[DFT-PBEsol] AgCuNiSn (No. 47): electronic density of states near the Fermi level (within about 0.2 eV) = 0.441 states/eV per atom, mean magnitude of the group velocity on the Fermi surface = 6.816 10⁵ m/s
[PET-OMat-S (machine-learned potential)] Fe7Pt3PdNi3 (P4mm): lowest optical-branch frequency at the BZ center (negative for an imaginary mode) = 37.20 cm⁻¹
[DFT (LDA)] Zn4HgSeTe4 (No. 107): mean atomic volume = 23.9 Å3/atom
[DFT-r2SCAN] fct iron platinum: magnetic moment = 1.81 Bohr magnetons per atom [experiment: net moment 1.7 μB/atom]
[DFT (LDA)] ZrV2SnSe8 (No. 164), spins alternating (0001) planes: calculated energy band gap = 0.00 eV
[DFT-PBEsol] ScTiFe2C (No. 123): E_form = -0.19 eV per atom
[DFT-r2SCAN] LaNiGa3 (No. 107), +0.75% uniaxial strain along [001]: electronic density of states near the Fermi level (within about 0.2 eV) = 0.468 states/eV per atom, strain-induced change in total energy = 0.321 meV per atom, applied uniaxial stress (σ > 0 for tension) = 0.756 GPa
[r²SCAN+SOC] Ruddlesden-Popper barium orthostannate (No. 139): calculated energy band gap = 3.45 eV
[DFT-r2SCAN] Au3Ni4In2 (No. 12): distance from indium to the closest atom in its first coordination shell = 2.637 Å, maximum distance from In to its first-shell neighbors = 2.909 Å
[DFT-HSE06] NiAu2Sn4 (No. 166), on the lattice of PdAu2Sn4: calculated energy band gap = 0.00 eV
[DFT-HSE06] Ti10Zn8AlGa (No. 139): mean atomic volume = 15.5 Å3/atom
[DFT-PBEsol] Pb2MgSbP (No. 36): E_form = -0.10 eV per atom
[DFT-PBEsol] Na2ZnSiSe4 (I-42m), on the lattice of Na2CdSiSe4: onset energy of strong light absorption (abs. coeff. 10/μm) = 2.592 eV, spectral reflectance at 589 nm = 21.41 %, n(589 nm) = 2.696, extinction coefficient k at 589 nm = 0.250, n(193 nm) = 2.024, extinction coefficient k at 193 nm = 1.549
[DFT-PBEsol] BST50 (No. 123): mean atomic volume = 12.2 Å3/atom
[PBEsol+DMFT] HfZrNb2Ga2 (No. 107): largest local d moment surviving at long times in the paramagnet = 0.108 μ_B, instantaneous d-shell moment (maximum over sites) = 1.731 μ_B, quasiparticle mass enhancement 1/Z = 1.056
[rVV10] CuAgIrBr6 (No. 146), +2.4% biaxial strain in the (0001) plane, other dimensions held: calculated energy band gap = 0.00 eV